GGA-PBEsol run on cubic Zn₂CuPd (space group No. 225) finished: bulk modulus B = 151 GPa
HSE06 hybrid DFT run on trigonal AlGa₂As₃ (space group No. 156), under biaxial strain of +2.4% in the (0001) plane finished: cell volume per atom = 23.9 Å³/atom
HSE06 hybrid DFT run on tetragonal SnNi₂Cu (space group No. 123) finished: cell volume per atom = 13.0 Å³/atom [lab value: SnNi2Cu (Fm-3m): volume = 13.05 Å³/atom (diffraction)]
r2SCAN meta-GGA run on cubic RuScSr₂O₆ (space group No. 225), at the lattice parameters of Ba₂ScRuO₆ finished: net magnetization = 0.30 Bohr magnetons per atom